Within PBEsol, Co$_3$Pt$_2$PdNi$_2$ in Pmmm, orthorhombic (under uniaxial strain of +1.2% in the [001] direction) is found to have a reflectivity at 589 nm of 71.44 %, an index of refraction at 589 nm of 2.571, an optical constant k at λ = 589 nm of 4.822, an index of refraction at 193 nm of 1.207 and an optical constant k at λ = 193 nm of 1.700. TaNbCo4 in P-3m1 (P-3m1 order with 38% unlike pairs) was studied in HSE06, where its DOS near E$_F$ (about ±0.4 eV) equals 0.498 states/eV per atom, its spin polarisation near the Fermi level equals -1.36 % and its maximum local spin moment equals 2.160 Bohr magnetons. YbPd5Al2 in I4/mmm was studied in SevenNet-0 (machine-learned potential), where its formation enthalpy equals -0.91 eV atom⁻¹. In$_2$Al$_2$NAs$_3$ in Pmm2, orthorhombic was studied in r²SCAN, where its mass density equals 5.008 g/cm3, its mean NN distance equals 2.256 Å, its cell length a equals 4.003 Å, its lattice parameter b equals 7.909 Å, its length of lattice vector c equals 5.472 Å and its avg. NN distance at the As site (4 neighbors) equals 2.535 Å. Within MS2, Ga$_3$Se$_2$S in P3m1, trigonal (+1.5% biaxial (0001) strain at constant perpendicular cell length) is found to have an electron band mass of 0.22 m0. Within revTPSS, Sr2PbO4 in I4/mmm is found to have an atomic volume of 16.6 Å³/atom. Experiment gives Sr2PbO4 (Pbam) a volume of 15.47 Å³/atom (diffraction). Within r²SCAN, Cs2NaNbOH5 in I4mm is found to have a mass density of 3.679 g/cm3, a mean NN distance of 2.195 Å, a cell length a of 6.441 Å, a length of lattice vector c of 8.764 Å and an average distance from the H site to its first coordination shell of 2.049 Å. Within PBEsol, TaTiPtAl$_3$ in P$\bar{3}$m1, trigonal (P$\bar{3}$m1 ordering, 62% unlike pairs) is found to have a DOS near E$_F$ (about ±0.4 eV) of 0.672 states/eV per atom and a relative energy E$_{rel}$ (reference: P63mc ordering) of -6.468 meV per atom. CdSn$_3$S$_4$ in R$\bar{3}$m, rhombohedral was studied in N12 (remark: doubtful: the gap is so narrow that the bands may be inverted), where its electron band mass equals 0.16 m0. Within HSE06, TlH$_2$N in P2$_1$/m, monoclinic (+1.5% biaxial (001) strain at constant perpendicular cell length) (remark: doubtful: a control may not isolate what it is meant to, or may not be quite as described) is found to have a calculated minimum direct band gap of 1.919 eV. NbRu6Si5 in Cmmm was studied in PET-OMat-S (machine-learned potential), where its G$_{VRH}$ equals 81.42 GPa, its VRH Young's modulus equals 219.4 GPa, its Poisson's ratio from the Hill-averaged bulk and shear moduli equals 0.347, its aggregate compressional wave velocity V$_P$ equals 6.309 km s⁻¹, its transverse elastic wave velocity in the polycrystal equals 3.052 km s⁻¹ and its Debye temperature Θ$_D$ from the average sound velocity equals 431.1 K. Heusler Ni$_2$CuSn (under uniaxial strain of +3% in the [110] direction) was studied in PBEsol, where its atomic volume equals 12.8 Å³/atom. In experiments on unstrained Ni2CuSn (Fm-3m), the volume is 13.05 Å³/atom (diffraction). Within revPBE0, Ac$_2$HfN$_2$Te$_2$ in I4/mmm, tetragonal is found to have a calculated electronic band gap of 2.21 eV. Within PET-OMAD-S (machine-learned potential), PtAu$_8$ in I4/mmm, tetragonal (remark: without LO-TO splitting) is found to have a maximum zone-center phonon frequency (no LO-TO splitting) of 137 cm-1. CoCuAl in I4mm (+1.5% uniaxial strain along [100], other dimensions held) was studied in LDA, where its calculated electronic band gap equals 0.00 eV. Within PET-MAD-S 1.6 (machine-learned potential), WC in P6$_3$/mmc, hexagonal is found to have a bulk modulus K of 363 GPa. When WC (WC-type (Bh), P-6m2) is measured, the bulk modulus is 384 GPa (given as compressive modulus). WTi$_2$Mo$_2$C$_5$ in R3m, rhombohedral was studied in PBEsol, where its DOS near E$_F$ (about ±0.2 eV) equals 0.468 states/eV per atom. CrHfF6 in I4/mmm (at 6 GPa) was studied in HSE06, where its maximum local spin moment equals 3.068 Bohr magnetons. Ta$_4$Mo in R$\bar{3}$m, rhombohedral was studied in SG4, where its bulk modulus K equals 222 GPa. Nd$_3$FeSn in Pm$\bar{3}$m, cubic was studied in PBEsol (remark: doubtful), where its atomic volume equals 24.9 Å³/atom. Sc$_2$Hf$_5$ZrN$_8$ in I4/mmm, tetragonal was studied in r²SCAN, where its DOS near E$_F$ (about ±0.4 eV) equals 0.277 states/eV per atom. Within HSE06, ZnTe in P6$_4$22, hexagonal (-3.6% biaxial (11$\bar{2}$0) strain at constant perpendicular cell length) is found to have a calculated minimum direct band gap of 1.490 eV, a direction-averaged hole mass m$_h$ (harmonic mean) of 0.234 m0, an E(ε) − E(0) of 30.22 meV per atom and an average in-plane stress (σ$_{xx}$ + σ$_{yy}$)/2 (tensile > 0) of -5.438 GPa. Experimentally, unstrained ZnTe (F-43m) has a band gap of 2.26 eV (bulk). Experimentally, unstrained ZnTe (phase not stated) has a hole mass of 0.6 m_e (weighted average). Within r²SCAN, Hf$_2$Ti$_2$In in Pmmm, orthorhombic (biaxial ε$_∥$ = +1%, (001) plane) is found to have a DOS near E$_F$ (about ±0.2 eV) of 0.948 states/eV per atom and an average in-plane stress (σ$_{xx}$ + σ$_{yy}$)/2 (tensile > 0) of 1.674 GPa. YCo$_2$P$_2$ in P4/nmm, tetragonal was studied in r²SCAN, where its net magnetization equals 0.15 μ_B/atom. Pb$_2$CdSnS$_4$ in P4mm, tetragonal (biaxial ε$_∥$ = +1.5%, (001) plane) was studied in LAK, where its calculated electronic band gap equals 0.29 eV. Within PBEsol, CrAu$_3$ in Pm$\bar{3}$m, cubic (biaxial ε$_∥$ = -1%, (001) plane) is found to have a DOS near E$_F$ (about ±0.2 eV) of 0.471 states/eV per atom, a ⟨v$_F$⟩ of 4.915 10⁵ m/s, a spin polarisation near the Fermi level of 3.64 %, a maximum local spin moment of 3.680 Bohr magnetons, a MAE per unit volume (positive for easy-axis anisotropy) of 0.561 MJ/m³ and a M$_{orb}$ for the most magnetic atomic species of -0.029 Bohr magnetons. Within PBEsol, Ge$_3$Si$_3$C$_2$ in Pmm2, orthorhombic is found to have an atomic volume of 15.7 Å³/atom. Within PBEsol, Fe4Pt3Pd2 in C2/m is found to have a net magnetization of 1.50 μ_B/atom. Within PET-MAD-S 1.6 (machine-learned potential), ZnPo in P63mc (+3% biaxial strain in the (0001) plane) is found to have an atomic volume of 33.0 Å³/atom. In experiments on unstrained ZnPo (F-43m), the volume is 31.39 Å³/atom (diffraction). FeBr3 in R-3 (at 1 GPa) was studied in mBEEF, where its net magnetization equals 0.00 μ_B/atom. Within LAK, Ta3ReS8 in P-6m2 (+1.5% biaxial strain in the (0001) plane) is found to have a DOS near E$_F$ (about ±0.4 eV) of 0.569 states/eV per atom. Within HSEsol, Sc4RuNi2Zn in R-3m is found to have an atomic volume of 16.1 Å³/atom.